With r²SCAN, we obtain for Nb<sub>4</sub>Mn<sub>2</sub>Ir<sub>4</sub>NiPtAl<sub>4</sub> in No. 121 a density of 11.54 g/cm³, a mean distance to the nearest neighbour of 2.639 Å, a lattice constant a of 5.813 Å, a lattice constant c of 13.73 Å and a mean distance from the Nb site to its 14 nearest neighbours of 2.852 Å.
Calculations on Ta2CoAl3 in R-3m with WC (remark: doubtful: it includes the strain energy of another functional's geometry) yield an energy of formation of -0.40 eV per atom.
With SOGGA11, we obtain for WCoNi<sub>2</sub>Si<sub>5</sub> in No. 44 a density of states within about 0.2 eV of the Fermi level of 0.621 states/eV per atom.
With HSE, we obtain for YPd<sub>2</sub>Tl<sub>3</sub> in No. 191 a density of states within about 0.2 eV of the Fermi level of 0.367 states/eV per atom.
Calculations on InAl<sub>6</sub>P<sub>7</sub> in No. 160 (uniaxially strained by +2% along [11-20]) with GGA-PBEsol yield a volume of 21.3 Å³ per atom.
Calculations on Na2Li2RhO4 in C2/m with HSE (remark: doubtful: it includes the strain energy of another functional's geometry) yield an energy of formation of -1.46 eV per atom.
Calculations on Cs<sub>2</sub>NiF<sub>5</sub> in No. 123 with PET-OMat-S (machine-learned potential) yield a volume of 21.8 Å³ per atom.
Calculations on TiW<sub>2</sub>Al<sub>5</sub> in No. 123 with optB88-vdW yield a density of states within about 0.2 eV of the Fermi level of 0.623 states/eV per atom.
Calculations on C<sub>2</sub>H<sub>6</sub>Zn in No. 14 with HSE06+D3 yield a mean electron mass of 0.62 electron masses.
With LDA, we obtain for ordered PbGe<sub>0.75</sub>Sn<sub>0.25</sub> in No. 35 (remark: doubtful: it includes the strain energy of another functional's geometry) an energy of formation of 0.26 eV per atom.
Calculations on HfPd4Al3 in R-3m (-3% biaxial strain in the (0001) plane) with WC yield a density of states within about 0.2 eV of the Fermi level of 0.534 states/eV per atom.
Calculations on CI<sub>4</sub> in No. 121 (uniaxially strained by -1.6% along [110]) with r2SCAN+D3(BJ) yield a volume of 37.0 Å³ per atom.
Calculations on SrInAlF<sub>6</sub> in No. 149 with r²SCAN yield an energy of formation of -3.46 eV per atom.
With WC, we obtain for LuB2C2 in P4/mbm a density of states within about 0.2 eV of the Fermi level of 0.160 states/eV per atom.
With GGA-PBEsol, we obtain for MgNi<sub>2</sub>O<sub>3</sub> in No. 71 a density of states within about 0.4 eV of the Fermi level of 0.392 states/eV per atom, a spin polarisation near the Fermi level of -4.52 % and a largest spin moment on one atom of 1.466 μB.
Calculations on TaPtSe<sub>4</sub> in No. 10 (at 1 GPa) with rev-vdW-DF2 yield a calculated band gap of 0.00 eV.
Calculations on Na<sub>2</sub>TeO<sub>4</sub> in No. 139 with GGA-PBEsol yield a calculated band gap of 1.14 eV.
With GGA-PBEsol, we obtain for NaAgI<sub>6</sub> in No. 2 an elastic Debye temperature of 93.08 K.
Calculations on Sc<sub>2</sub>Au<sub>2</sub>Cd<sub>3</sub> in No. 12 with PET-MAD-S 1.6 (machine-learned potential) (remark: without LO-TO splitting) yield a top optical phonon of 226 cm⁻¹.
Calculations on Mn<sub>2</sub>IrCo<sub>2</sub>PdGa<sub>2</sub> in No. 115 with BEEF-vdW yield a net moment of 1.14 μB per atom.
Calculations on HfRhIn5 in P4/mmm (at 2 GPa) with r²SCAN yield a volume of 21.1 Å³ per atom.
When C10H6O6 (C2/c) is measured, the volume is 10.47 Å³/atom (296 K, diffraction). Calculations on C<sub>10</sub>H<sub>6</sub>O<sub>6</sub> in No. 15 with BEEF-vdW yield a volume of 11.0 Å³ per atom.
With LAK, we obtain for Ca4Mg2As2BiSb in Cm (+1% uniaxial strain along [001]) a hole mass (harmonic mean over directions) of 0.403 m_e.
With PBEsol+DMFT, we obtain for MnPtTe in R3m (-1.5% uniaxial strain along [1-100], other dimensions held) a calculated band gap of 0.00 eV.
Calculations on Ti<sub>3</sub>S<sub>2</sub>Te<sub>4</sub> in No. 156 with rev-vdW-DF2 yield a density of states within about 0.2 eV of the Fermi level of 0.486 states/eV per atom.
Calculations on ordered Sc<sub>0.5</sub>Al<sub>0.5</sub>N in No. 8 with r²SCAN yield a volume of 10.0 Å³ per atom.
Calculations on Ta<sub>2</sub>Se<sub>3</sub> in No. 11 with optB88-vdW yield a calculated band gap of 0.00 eV.
Calculations on BaCaTi<sub>2</sub>O<sub>6</sub> in No. 25 ((100) plane strained biaxially by -1.2%) with rigid-ion Morse (force field) (remark: doubtful) yield a volume of 12.0 Å³ per atom.
With SCAN, we obtain for SrMg3PbN4 in P1 (P1 order with 46% unlike pairs) (remark: doubtful: it includes the strain energy of another functional's geometry) an energy relative to the Cm order with 46% unlike pairs of 7.599 meV/atom.
Calculations on Y<sub>2</sub>WMoSi<sub>2</sub>C in No. 8 with GGA-PBEsol yield a density of states within about 0.2 eV of the Fermi level of 0.263 states/eV per atom.
With r²SCAN, we obtain for Ba<sub>2</sub>ZnF<sub>6</sub> in No. 139 an energy of formation of -3.68 eV per atom.
With r²SCAN, we obtain for Ru2Ni2Cu2AlGa in P4mm an energy of formation of -0.14 eV per atom.